First-principles data

HfTaSi4 in F222 by revTPSS => density of states N(E) averaged over approximately EF ± 0.2 eV 0.231 states/eV per atom
ReO3 (rhenium(VI) oxide) in P6_322, #182, -3% biaxial strain in the (0001) plane by DFT-PBE => volume per atom 11.0 Å^3/atom; vs observed: unstrained ReO3 (Pm-3m): volume = 13.02 Å³/atom (diffraction)
HfZrNb2Si4 in Pmmm, #47 by DFT-PBE => density of states N(E) averaged over approximately EF ± 0.2 eV 0.498 states/eV per atom
PtCo3SnS2 in R-3m, #166, +0.8% uniaxial strain along [0001] by PET-OMat-S (machine-learned potential) => E_strained − E_unstrained 0.437 meV/atom, uniaxial tensile stress (negative in compression) 1.187 GPa
Zr6NiZn in Pm-3, #200 by LDA (VWN) => density of states N(E) averaged over approximately EF ± 0.2 eV 1.297 states/eV per atom
Sn2PtSe6 in P-3m1, -2.4% uniaxial strain along [11-20] by PBE+D3(BJ) => volume per atom 23.3 Å^3/atom
LiAgSnSb2 in P-4m2, #115 by PET-OMat-S (machine-learned potential) => isotropic shear modulus μ (Hill approximation) 12.84 GPa, E_VRH 34.62 GPa, elastic tensor component C11 59.85 GPa, elastic tensor component C12 34.77 GPa, elastic tensor component C13 30.83 GPa, elastic tensor component C33 39.78 GPa
Sc2In3Al2N7 in R3m, #160, +1.5% uniaxial strain along [0001], other dimensions held by DFT-r2SCAN => average nearest-neighbor distance 2.207 Å, shortest Al–X distance (X in the first shell) 2.134 Å, maximum distance from Al to its first-shell neighbors 2.149 Å
Mn2SbBr in P3m1 by rVV10 => formation energy from the elements 0.03 eV/atom
PbSi3C2Ge2 in Pm, #6, -1% uniaxial strain along [001] by DFT-PBE => volume per atom 17.4 Å^3/atom
ScZrH4 in R-3m, #166, on the lattice of ScTiH4 by WC => density of states N(E) averaged over approximately EF ± 0.2 eV 0.216 states/eV per atom
Ge3C in P-4m2, #115, +1.2% shear strain between [100] and [001] by DFT-PBE => density of states N(E) averaged over approximately EF ± 0.2 eV 0.111 states/eV per atom, E_strained − E_unstrained 0.625 meV/atom, τ 0.944 GPa
Cs2Tl2BrCl5 in I4mm, #107 by DFT-PBEsol (remark: without LO-TO splitting) => ω_max(Γ) 217 1/cm
FeCo2 in P-6m2, #187, at 4 GPa by DFT (LDA) => net spin moment 0.51 μ_B/atom
Ge2CO2, atomically thin sheet by PBE+D3 => calculated energy gap 1.70 eV
HfZrN2 in P4/mmm, #123, -1.5% uniaxial strain along [110] by SevenNet-l3i5 (machine-learned potential) => E_strained − E_unstrained 3.798 meV/atom, uniaxial tensile stress (negative in compression) -6.930 GPa
hexagonal diamond elemental tin by revPBE => bulk modulus B 34 GPa; vs observed: Sn (β, I41/amd): bulk modulus = 58.2 GPa (293 K)
BaCdOS in R3m by HSE06@PBE => calculated energy gap 2.58 eV
Na3V2NiO6 in P-1, #2 by DFT-r2SCAN => net spin moment 0.00 μ_B/atom
MgAl2CGe in P3m1, -2.4% uniaxial strain along [0001] by WC => density of states N(E) averaged over approximately EF ± 0.2 eV 0.144 states/eV per atom
PbSe, sheet, -2% biaxial strain in its plane by DFT-HSE06 => calculated smallest direct gap 1.540 eV
GeBiIn3Te7 in P3m1, #156 by rVV10 => formation energy from the elements -0.20 eV/atom
Ga3P2Sb in Imm2, #44 by PBE+D3(BJ) => volume per atom 23.0 Å^3/atom
Rb2NiP2O7 in Cm by PBE+U => net spin moment 0.17 μ_B/atom